{"compound": "AsSc3SeTe5", "system": "sheet", "method": "r2SCAN", "formation enthalpy [eV atom⁻¹]": -1.0}
{"compound": "ZrTaC2", "space_group": "R-3m", "method": "MACE-MPA-0 (machine-learned potential)", "formation enthalpy [eV atom⁻¹]": -0.8}
{"compound": "Ti4CN3", "space_group": "Pm-3m, cubic", "method": "PBE", "formation enthalpy [eV atom⁻¹]": -1.6}
{"compound": "SnSi3Ge4", "space_group": "Pm, monoclinic", "method": "PET-MAD-S 1.6 (machine-learned potential)", "formation enthalpy [eV atom⁻¹]": 0.1}
{"compound": "hafnium zirconate", "space_group": "Cmmm, orthorhombic", "method": "vdW-DF-cx", "remark": "doubtful: it includes the strain energy of another functional's geometry", "formation enthalpy [eV atom⁻¹]": -3.6}
{"compound": "K2SnCl6", "space_group": "P21/c", "method": "SCAN", "formation enthalpy [eV atom⁻¹]": -1.7, "experimental value": "K2SnCl6 (Fm-3m): formation enthalpy = -1482 kJ/mol (powder, 298 K, experimental value quoted from the HSC Chemistry 8 database)"}
{"compound": "NaBaZrTaO6", "space_group": "F-43m, cubic", "method": "LDA", "formation enthalpy [eV atom⁻¹]": -3.3}
{"compound": "Co21Pd6Au", "space_group": "P4/mmm, tetragonal", "method": "PBE", "formation enthalpy [eV atom⁻¹]": 0.1}
{"compound": "InGaN2", "space_group": "P3m1, trigonal", "method": "LDA", "remark": "doubtful: it includes the strain energy of another functional's geometry", "formation enthalpy [eV atom⁻¹]": -0.4}
{"compound": "VSnSe4", "space_group": "P-3m1, trigonal", "method": "LDA", "remark": "doubtful: it includes the strain energy of another functional's geometry", "formation enthalpy [eV atom⁻¹]": -0.5}
{"compound": "Cu2InGaO4", "space_group": "Imm2, orthorhombic", "method": "PBEsol", "formation enthalpy [eV atom⁻¹]": -1.3}
{"compound": "Ca4Al6O12S", "space_group": "I-43m, cubic", "method": "PW91", "remark": "doubtful: it includes the strain energy of another functional's geometry", "formation enthalpy [eV atom⁻¹]": -3.0}